{"formula": "AlFe4CuSe8", "sg": "No. 216", "case": "on the lattice of CuCo4AlSe8", "xc": "GGA-PBE", "magnetic moment per atom [Bohr magnetons per atom]": 0.3}
{"formula": "CuLaOTe", "sg": "No. 129", "xc": "PET-OMAD-S+D3(BJ) (machine-learned potential)", "remark": "doubtful: it relaxed to a cell whose proportions differ from the given one's by over 8%", "lowest optical-branch frequency at the BZ center (negative for an imaginary mode) [cm⁻¹]": 14.32}
{"formula": "Al4NAs2Sb", "sg": "Pmm2", "xc": "AM05", "theoretical energy gap [eV]": 0.0}
{"formula": "Cd2SeTe", "sg": "No. 166", "xc": "GGA-PBEsol", "density [g/cm3]": 7.241, "mean nearest-neighbour distance [angstrom]": 2.880, "lattice parameter a [angstrom]": 4.091, "c lattice constant [angstrom]": 20.47, "⟨d⟩ from the Cd site to its 6 NNs [angstrom]": 2.916}
{"formula": "InSe", "case": "sheet", "xc": "LDA", "lowest optical-branch frequency at the BZ center (negative for an imaginary mode) [cm⁻¹]": 36.75}
{"formula": "Pt2SnS6", "sg": "No. 164", "case": "-2% biaxial strain in the (0001) plane", "xc": "PBE+D3(BJ)", "lattice parameter a [angstrom]": 3.529, "c lattice constant [angstrom]": 15.80, "density [g/cm3]": 6.833, "mean nearest-neighbour distance [angstrom]": 2.436, "shortest Sn–neighbor distance in the first coordination shell [angstrom]": 2.546, "largest Sn–ligand distance in the first coordination shell [angstrom]": 2.546}
{"formula": "B20 NiSi", "sg": "No. 198", "experimental value": "NiSi (Pnma): volume = 12.09 Å³/atom (diffraction)", "xc": "PET-OMat-S (machine-learned potential)", "volume per atom [Å³/atom]": 11}
{"formula": "Cd6S3Se2Te", "sg": "No. 10", "xc": "PET-OMat-S (machine-learned potential)", "remark": "without LO-TO splitting", "top zone-centre optical mode [cm⁻¹]": 255}
{"formula": "AlCrO3", "sg": "R3c", "xc": "GGA-PBE", "largest single-site spin moment (m_max) [Bohr magnetons]": 2.433}
{"formula": "WBi2O6", "sg": "No. 41", "case": "-0.8% uniaxial strain along [001]", "experimental value": "WBi2O6 (Aea2): a = 5.461 Å (nanostructure, powder XRD, on the paper's own axes); unstrained WBi2O6 (Pca21): density = 9.5 g/cm³", "xc": "GGA-PBEsol", "lattice parameter a [angstrom]": 5.481, "lattice constant b [angstrom]": 16.50, "c lattice constant [angstrom]": 5.432, "density [g/cm3]": 9.436, "mean nearest-neighbour distance [angstrom]": 1.998, "shortest W–neighbor distance in the first coordination shell [angstrom]": 1.804}
{"formula": "AlGaLu2O6", "sg": "No. 12", "xc": "LDA", "conduction-band effective mass [m₀]": 0.40}
{"formula": "AlGaNSb", "sg": "No. 25", "xc": "GGA-PBEsol", "volume per atom [Å³/atom]": 18}
{"formula": "Sn2NiCo", "sg": "No. 25", "case": "+1.2% uniaxial strain along [100]", "xc": "MACE-MPA-0 (machine-learned potential)", "remark": "doubtful: it relaxed to a cell whose proportions differ from the given one's by over 8%", "strain energy per atom [meV atom⁻¹]": 0.162, "uniaxial stress (+ tensile, − compressive) [GPa]": 0.263}
{"formula": "Na5Cl4Br", "sg": "No. 166", "case": "-0.75% biaxial strain in the (0001) plane", "xc": "GGA-PBEsol", "static dielectric constant ε0": 6}
{"formula": "Sc2PbB2Se7", "sg": "No. 155", "xc": "MACE-MPA-0 (machine-learned potential)", "remark": "without LO-TO splitting", "top zone-centre optical mode [cm⁻¹]": 653}
{"formula": "HfTiSi4", "sg": "Amm2", "case": "+1.5% uniaxial strain along [100]", "xc": "GGA-PBE", "volume per atom [Å³/atom]": 15}